* Ba4Pt2Zn3 (C2/m, #12): r²SCAN mean atomic volume 30.2 Å³/atom
* layered cesium antimony iodide: revTPSS mean atomic volume 47.8 Å³/atom; vs measured: volume = 45.73 Å³/atom (diffraction)
* ferric selenite (Fe2(SeO3)3) (P63/m, #176): LDA mean atomic volume 12.3 Å³/atom; vs measured: volume = 14.04 Å³/atom (293 K, diffraction)
* skutterudite cobalt triantimonide: revTPSS mean atomic volume 22.7 Å³/atom; vs measured: volume = 23.05 Å³/atom (diffraction)
* Y8CuGa2 (C2/m, #12): r²SCAN mean atomic volume 27.0 Å³/atom
* Sr5TaN4F2 (Amm2): r²SCAN mean atomic volume 18.9 Å³/atom
* rhombohedral antimony: revTPSS mean atomic volume 30.3 Å³/atom; vs measured: volume = 30.20 Å³/atom (diffraction)
* Sc4CN (C2/m, #12): r²SCAN mean atomic volume 16.7 Å³/atom
* Tl2CaPaSe4 (P2/m): r2SCAN+rVV10 mean atomic volume 29.6 Å³/atom
* Cs2RbMnH6 (I4/mmm): r²SCAN mean atomic volume 19.1 Å³/atom
* LaCu2PuO2Se2 (P4mm): r²SCAN mean atomic volume 17.6 Å³/atom
* Ge0.875Rh0.125Se (Pnma, #62), disordered solid solution: r2SCAN+rVV10 (remark: The cell didn't keep the structure that is given, since its layers have bonded to each other (one Rh-Se contact between them has closed from 3.13 to 2.43 Å), so its values are those of a distorted form) mean atomic volume 22.1 Å³/atom
* Rb2TlNp2O7 (C2, #5): r²SCAN mean atomic volume 17.7 Å³/atom
* Ba4Pd2In3 (C2/m, #12): r²SCAN mean atomic volume 34.3 Å³/atom
* Ti3Te4 (C2/m, #12): r²SCAN mean atomic volume 25.5 Å³/atom
* CaLaAg (I4mm, #107): r²SCAN mean atomic volume 31.6 Å³/atom
* CsCr4VSe8 (P-1, #2): r²SCAN mean atomic volume 22.5 Å³/atom
* Ba3ReN4 (Pmn21): r²SCAN mean atomic volume 22.6 Å³/atom
* Cs6Br3Cl2 (C2/m): r2SCAN+rVV10 mean atomic volume 49.2 Å³/atom
* Sc6AtO12 (R-3): r²SCAN mean atomic volume 11.9 Å³/atom
* CsCoPuCl6 (P21, #4): r2SCAN+U+rVV10 mean atomic volume 30.1 Å³/atom
* La4Mg3Al (P4/mmm, #123): r²SCAN mean atomic volume 30.5 Å³/atom
* C13H5Cl4N2S (P-1, #2): r2SCAN+rVV10 mean atomic volume 12.9 Å³/atom
* Cs2US2Cl2 (I4/mmm): r2SCAN+rVV10 mean atomic volume 34.9 Å³/atom